First-principles data

compound  space group  system  functional  remark  result  experiment
tetragonal ordered Ge₀.₃₇₅Si₀.₆₂₅  #121  -  GFN1-xTB (tight binding)  -  softest optical mode frequency at q = 0 (negative if unstable) 87.45 cm^-1  -
orthorhombic Ni1 V5  #65  P = 6 GPa  GGA-PBEsol  without LO-TO splitting  ω_max(Γ) 319 cm^-1  -
trigonal Ca1 Cd1 Cl2 H2 O2  #156  -  BEEF-vdW  without LO-TO splitting  ω_max(Γ) 3745 cm^-1  -
orthorhombic Ge6 Ta2 Zr1  #21  -  GGA-PBEsol  -  N(E) within ~0.2 eV of EF 0.257 states/eV per atom; Voigt–Reuss–Hill shear modulus 113.2 GPa; E_VRH 272.1 GPa; Voigt-Reuss-Hill Poisson ratio ν_VRH 0.202; longitudinal wave velocity of the polycrystalline aggregate 5.492 km s⁻¹; transverse elastic wave velocity in the polycrystal 3.356 km s⁻¹  -
monoclinic S3 Se1 Sn1 Zr1  #8  -  rVV10  -  bulk elastic modulus 34 GPa  -
monoclinic Cd2 Cs2 K2 Se1 Te3  #5  -  DD-RSH-CAM  -  calculated band-gap energy 2.0 eV  -
cubic Ag3 Pt1  #221  -  MACE-MPA-0 (machine-learned potential)  without LO-TO splitting  ω_max(Γ) 161 cm^-1  -
tetragonal Ag2 Zn1  #139  (100) in-plane biaxial strain of +2.4%  GGA-PBEsol  without LO-TO splitting  ω_max(Γ) 171 cm^-1  -
La2Br4ICl  Amm2  at 1 GPa  DD-RSH-CAM+SOC  -  calculated band-gap energy 3.9 eV  -
tetragonal Al3 Fe4  #139  -  GGA-PBEsol  -  softest optical mode frequency at q = 0 (negative if unstable) 132.0 cm^-1  -
CdZn3Se3Te  P3m1  -  WC  -  heat of formation -0.5 eV per atom  -
orthorhombic As1 Ga2 In3 P4  #44  (001) in-plane biaxial strain of -1%  r2SCAN-L  -  ΔE vs. the undeformed cell 1.753 meV atom⁻¹; average in-plane stress (σxx + σyy)/2 (tensile > 0) -1.040 GPa  -
tetragonal Co3 Fe2 Mn1  #123  under biaxial strain of +2.4% in the (110) plane, other dimensions fixed  HISS  -  N(E) within ~0.2 eV of EF 0.242 states/eV per atom; spin polarization near EF -24.09 %; largest atomic spin magnetic moment 3.965 μB; ΔE vs. the undeformed cell 11.98 meV atom⁻¹; average in-plane stress (σxx + σyy)/2 (tensile > 0) 6.568 GPa  -
In5AsSb4  R3m  -  AM05  doubtful: it includes the strain energy of another functional's geometry  heat of formation -0.1 eV per atom  -
monoclinic ordered Si₀.₅Sn₀.₂₅Ge₀.₂₅  #9  +1% strain applied along the [001] axis  DFT-LDA  -  atomic volume 23 Å³/atom  -
trigonal Bi2 Ca1 O6  #162  -  r²SCAN  -  heat of formation -1.5 eV per atom  -
monoclinic Ba1 Ca1 Ni1  #11  +1% strain applied along the [100] axis  GAM  -  ΔE vs. the undeformed cell 0.120 meV atom⁻¹; uniaxial stress (tension positive) 0.200 GPa  -
tetragonal barium indium oxide  #121  -  GGA-PBEsol  -  calculated band-gap energy 1.5 eV  Ba2In2O5 (Ima2): optical gap = 2.94 eV (at an unstated temperature, by diffuse reflectance spectroscopy, on a polycrystal)
Cu2SiS3  Imm2  -2.25% biaxial strain in the (010) plane, other dimensions held  GGA-PBEsol  -  calculated band-gap energy 0.2 eV  unstrained Cu2SiS3 (Cc): band gap = 2.56 eV (powder)
Ge2N2S  I4/mmm  -  HSE  without LO-TO splitting  ω_max(Γ) 703 cm^-1  -
tetragonal Al1 B1 Ga2 Sb4  #121  -  GGA-PBEsol  doubtful  static dielectric constant ε0 17  -
beta-zirconium monosilicide  -  (010) in-plane biaxial strain of +3%  OFR2  doubtful  ⟨vF⟩ 3.868 10⁵ m/s  -
K2NiF4-type Rb2ZnF4  I4/mmm  -  r2SCAN+D4+SOC  -  heat of formation -2.9 eV per atom  -
rhombohedral Cd1 Mg2 Te5 Zn2  #160  -  GGA-PBEsol  without LO-TO splitting  ω_max(Γ) 283 cm^-1  -
BeHgS2  I-42d  -  GGA-PBEsol  -  softest optical mode frequency at q = 0 (negative if unstable) 45.22 cm^-1; relative permittivity εr (electronic contribution, averaged over directions) 7.470; n∞ (orientational average) 2.733  -
tetragonal In1 O1 Sc1 Yb2  #123  -  SevenNet-l3i5 (machine-learned potential)  -  atomic volume 21 Å³/atom  -
cubic Rh1 Sb1 Se1  #198  P = 10 GPa  OFR2  -  calculated band-gap energy 0.9 eV  -
rhombohedral Ca2 Pd1 Zn3  #166  -  DFT-LDA  -  N(E) within ~0.2 eV of EF 0.573 states/eV per atom  -
L12 Pt₃Ni  #221  applied [110]–[001] shear of +2.25%  r²SCAN  -  net spin moment 0.4 Bohr magnetons per atom  -
orthorhombic carborundum  #44  (001) in-plane biaxial strain of +1.5%  PET-OMat-S+D3(BJ) (machine-learned potential)  -  ΔE vs. the undeformed cell 8.915 meV atom⁻¹; average in-plane stress (σxx + σyy)/2 (tensile > 0) 8.063 GPa  -
tetragonal Ge3 Nb4 Ni4 Si1  #107  -0.75% strain applied along the [110] axis  SevenNet-0 (machine-learned potential)  -  softest optical mode frequency at q = 0 (negative if unstable) 55.27 cm^-1  -
orthorhombic In4 N1 P3  #25  -  GFN1-xTB (tight binding)  without LO-TO splitting  ω_max(Γ) 400 cm^-1  -